We ran PW91+SOC on InScN2 (space group P-4m2, no. 115) and found that its me* is 0.27 m₀.

When GaBAs2 (space group P-4m2, no. 115) (+2% biaxial strain in the (001) plane) is calculated with PBEsol, the cell volume per atom is 18.4 Å3/atom.

When MgO is calculated with PBEsol, the hole effective mass (harmonic mean over directions) is 0.840 m₀.

We ran r2SCAN on AgAl3 (space group P63/mmc, no. 194) and found that its D(E) averaged from about 0.2 eV below to about 0.2 eV above EF is 0.411 states/eV per atom.

When rock-salt SrS (-1.5% biaxial strain in the (001) plane) is calculated with PBEsol, the computed band gap is 2.21 eV. Experimentally, unstrained SrS (Fm-3m) has a band gap of 4.1 eV.

When GaInN2 (space group R-3m) is calculated with PBEsol, the computed Eg^dir is 0.609 eV. Experiment gives In0.5Ga0.5N (alloy, wurtzite, P63mc) a band gap of 1.75 eV (film, 295 K, optical absorption).

When δ′-NbN (space group P63/mmc, no. 194) is calculated with PBEsol, the D(E) averaged from about 0.2 eV below to about 0.2 eV above EF is 0.200 states/eV per atom, the Fermi velocity averaged over the Fermi surface is 4.780 10⁵ m/s, the Hill-averaged shear modulus GH is 211.5 GPa, the polycrystalline Young's modulus (Hill) is 526.3 GPa, the C11 is 620.3 GPa and the C12 is 227.9 GPa. Experiment gives NbN (hexagonal epsilon-NbN, P63/mmc) a shear modulus of 200.5 GPa (ceramic, 300 K, ultrasonic interferometry). Experiment gives NbN (ε, hexagonal, P63/mmc) a Young's modulus of 480 GPa.

When breithauptite (NiSb) (space group P63/mmc, no. 194) (at 5 GPa) is calculated with PBE, the D(E) averaged from about 0.2 eV below to about 0.2 eV above EF is 0.467 states/eV per atom.